DFT results

At the r²SCAN level, MoH in F-43m shows a volume per atom of 9.4 Å^3/atom.
At the GGA-PBE level, PrCr$_2$B$_6$ in Immm shows a mass per unit volume of 5.99 g cm⁻³ and a DOS(E$_F$) of 0.48 per eV per atom.
According to r2SCAN+rVV10, KLaAg$_2$Te$_4$ in I4mm has a volume per atom of 29.3 Å^3/atom.
At the GGA-PBE level, thortveitite-type Sc2Ge2O7 in C2/m shows a volume per atom of 12.8 Å^3/atom.
At the HSE level, Ge$_2$ClF$_7$ in R3m shows a calculated E$_g$ of 6.23 eV.
According to r2SCAN+rVV10, Ag$_2$CuTaSe$_4$ in P-42m has a volume per atom of 26.5 Å^3/atom.
At the r²SCAN level, SrMn$_2$N$_2$ in I4/mmm shows a maximum on-site magnetic moment of 3.21 μB, a μ$_{0M}$ of 0.00 T and a FM stabilisation energy against the most favourable competing order of -591.6 meV per magnetic atom.
According to r²SCAN, Na4LiF5 in C2/m has an E$_{form}$ of -2.97 eV per atom.
At the GGA-PBE level, Au3Al4 in I-43d shows a magnetic moment per atom of 0.00 μ_B/atom.
According to r2SCAN+U+rVV10, NiInCl$_3$ in P6$_3$/mmc has a calculated E$_g$ of 2.60 eV.
At the r²SCAN level, SrCu2CoOSe2 in No. 5 shows a magnetic moment per atom of 0.00 μ_B/atom.
According to HSE, MgHgTe2 in P-4m2 has a calculated E$_g$ of 1.37 eV.
According to r2SCAN+rVV10 fit to orders, rhombohedral CrCl$_3$ in R-3 (transition: Curie) has a Weiss constant from a fit to ordered spin states of 50 K, a width of the magnon spectrum from mapping the energies of magnetic orders onto a spin model of 16 meV and a spin stiffness D (fit to magnetic orderings) of 14 meV Å². In the lab, it shows a highest magnon energy of 8 meV (at 5 K, by inelastic neutron scattering, on a single crystal). In the lab, CrCl3 (phase not stated) shows a Curie-Weiss temperature of 30 K.
According to r2SCAN+rVV10, Rb3AsTe3 in P-1 has an E$_{form}$ of -0.85 eV per atom.
At the r²SCAN level, K$_2$NiSb$_2$ in Cmcm shows a volume per atom of 31.2 Å^3/atom.
At the r2SCAN+rVV10 level, HgReCl$_6$ in R3 shows an E$_{form}$ of -0.90 eV per atom.
According to r²SCAN, NaCuF5 in P21 has an E$_{form}$ of -1.80 eV per atom.
At the r2SCAN+rVV10 level, FeBr3 in R-3c shows a volume per atom of 25.1 Å^3/atom.
At the r2SCAN+rVV10 level, NiBr4 in P-3m1 (remark: the magnetic order is undecided) shows a maximum on-site magnetic moment of 1.54 μB, a μ$_{0M}$ of 0.18 T and a FM stabilisation energy against the most favourable competing order of 0.0 meV per magnetic atom.
According to r2SCAN+U, NbVCl$_4$F$_2$ in C2/m has a volume per atom of 21.9 Å^3/atom.
According to GGA-PBE, Hf$_4$N$_5$I in P-3m1 has an E$_{form}$ of -1.38 eV per atom.
According to r²SCAN, HfW$_2$N$_4$ in Pnnm has a magnetic moment per atom of 0.00 μ_B/atom.
According to r2SCAN+rVV10, RbB$_3$O$_5$ in P2$_1$2$_1$2$_1$ has a shear modulus of 21 GPa and an elastic modulus of 50 GPa.
According to r²SCAN, ZrCo$_2$Si$_2$ in I4/mmm has a mass per unit volume of 6.63 g cm⁻³, an E$_{hull}$ (compound itself excluded from the hull) of -60 meV atom⁻¹, a cohesive energy E$_c$ of 5.64 eV per atom and a DOS(E$_F$) of 0.41 per eV per atom.